Benchmark for MnUF6·3H2O (C2/c)

### Volume
| source | value | notes |
|---|---|---|
| r2SCAN+U | 10.16 Å³/atom | calculated |
| expt. | 10.23 Å³/atom | 294 K, diffraction |

### Density
| source | value | notes |
|---|---|---|
| r2SCAN+U | 4.43 g/cm³ | calculated |
| expt. | 4.398 g/cm³ | monoclinic, X-ray density from lattice constants, X-ray diffraction |
| expt. | 4.41 g/cm³ | monoclinic |